Computed values

When monoclinic ordered GaAs$_{0.5}$Sb$_{0.5}$ (Cm) is calculated with GGA-PBE (remark: doubtful: it includes the strain energy of another functional's geometry), the energy of formation is 0.02 eV per atom.
We ran SevenNet-0 (machine-learned potential) on zinc-blende Si$_{0.5}$Ge$_{0.5}$ (+0.75% biaxial strain in the (001) plane) and found that its energy relative to the unstrained cell is 0.871 meV/atom and its mean in-plane stress, positive in tension is 0.845 GPa.
When tetragonal ordered Zn$_{0.5}$Hg$_{0.5}$I$_{2}$ (P$\bar{4}$m2) is calculated with HSE06@PBE, the calculated smallest direct gap is 2.491 eV.
When Hg5STe4 (R3m) is calculated with DFT-LDA, the energy of formation is -0.14 eV per atom.
In the lab, unstrained Cd3Se3O10 (P21) shows a band gap of 4.39 eV (298 K, UV-vis diffuse reflectance). When monoclinic Cd$_{3}$Se$_{3}$O$_{10}$ (P2$_{1}$) (-4.5% biaxial strain in the (010) plane) is calculated with PBE0@PBE, the calculated smallest direct gap is 5.749 eV.
We ran LAK on rhombohedral GaSb (R$\bar{3}$m) and found that its volume is 31.1 Å³ per atom.
When rhombohedral Y$_{4}$CdAs$_{4}$S (R3m) (+1% uniaxial strain along [0001]) is calculated with PET-OMat-S (machine-learned potential), the volume is 32.7 Å³ per atom.
When tetragonal Pb$_{2}$AlNbO$_{6}$ (P4/mmm) is calculated with GGA-PBE, the calculated band gap is 0.93 eV.
We ran HSE on hexagonal ordered ScIn$_{0.5}$Al$_{0.5}$O$_{3}$ (P$\bar{6}$m2) (at 16 GPa) and found that its calculated band gap is 4.71 eV.
When rhombohedral Ti$_{4}$VCN$_{4}$ (R3m) (+0.5% uniaxial strain along [0001]) is calculated with r²SCAN, the density of states within about 0.2 eV of the Fermi level is 0.460 states/eV per atom.
We ran r²SCAN+D4 on orthorhombic Na$_{2}$SiO$_{3}$ (Cmc2$_{1}$) (+1% biaxial strain in the (010) plane) and found that its mean electron mass is 0.47 electron masses.
When GeBiSb3Te7 (P3m1) is calculated with rev-vdW-DF2, the lattice constant a is 4.325 Å, the lattice constant c is 23.76 Å, the density is 6.646 g/cm³ and the mean distance to the nearest neighbour is 3.043 Å.
As measured, unstrained NaAlSi (P4/nmm) has a volume of 21.03 Å³/atom (diffraction). When tetragonal NaAlSi (P4/nmm) (+1.5% biaxial strain in the (001) plane) is calculated with GGA-PBEsol, the volume is 20.9 Å³ per atom.
Measurements on MnS (α, cubic, Fm-3m) find a density of 4 g/cm³ (298 K). When MnS (P63/mmc) is calculated with GGA-PBE (remark: not the ground state), the density is 4.428 g/cm³, the mean distance to the nearest neighbour is 2.536 Å, the lattice constant a is 3.614 Å, the lattice constant c is 5.770 Å and the mean distance from the Mn site to its 8 nearest neighbours is 2.623 Å.
When tetragonal SrPbTi$_{2}$O$_{6}$ (P4mm) is calculated with r²SCAN, the volume is 12.2 Å³ per atom.
When Zn3SSe2 (P3m1) (+1% uniaxial strain along [1-100]) is calculated with GGA-PBEsol (remark: doubtful), the static permittivity is 10.0.
When rhombohedral AuAg$_{3}$In (R3m) (-1.5% biaxial strain in the (0001) plane) is calculated with DFT-LDA, the density of states within about 0.2 eV of the Fermi level is 0.266 states/eV per atom.
We ran DFT-LDA on trigonal GeTi$_{3}$O$_{8}$ (P312) (-4.5% uniaxial strain along [0001]) (remark: doubtful) and found that its hole mass (harmonic mean over directions) is 2.575 m_e.
When monoclinic SnSi$_{5}$Ge$_{6}$ (Pm) (-0.8% uniaxial strain along [100]) is calculated with r²SCAN, the hole mass (harmonic mean over directions) is 0.147 m_e, the energy relative to the unstrained cell is 0.690 meV/atom and the uniaxial stress, positive in tension is -1.151 GPa.
We ran GGA-PBEsol on LiIn3 (Pm-3m) and found that its volume is 22.6 Å³ per atom.
We ran MACE-MPA-0 (machine-learned potential) on monoclinic Co$_{3}$NiCu$_{4}$ (C2) (-0.5% biaxial strain in the (100) plane) and found that its energy relative to the unstrained cell is 0.636 meV/atom and its mean in-plane stress, positive in tension is -1.802 GPa.
Experimentally, Al (Fm-3m) has a shear modulus of 26.5 GPa (298 K), a Young's modulus of 71 GPa (in tension), a C11 of 108.2 GPa (fcc, single crystal, 298 K), a C12 of 61 GPa (single crystal, 300 K), a C44 of 28.3 GPa (fcc, single crystal) and a Poisson's ratio of 0.33 (cast). We ran EAM (force field) on cubic Al (Fm$\bar{3}$m) and found that its shear modulus (Hill average) is 29.43 GPa, its Young's modulus (Hill average) is 78.43 GPa, its elastic constant C11 is 112.7 GPa, its elastic constant C12 is 60.75 GPa, its elastic constant C44 is 32.00 GPa and its Poisson's ratio (Hill average) is 0.333.
When tetragonal Y$_{2}$Sc$_{2}$InN$_{5}$ (I4/mmm) (+1% biaxial strain in the (001) plane) is calculated with SevenNet-l3i5 (machine-learned potential), the energy relative to the unstrained cell is 2.626 meV/atom and the mean in-plane stress, positive in tension is 3.101 GPa.
We ran GGA-PBE on cubic Ti$_{3}$Fe$_{2}$Ge (Fd$\bar{3}$m) and found that its volume is 14.1 Å³ per atom.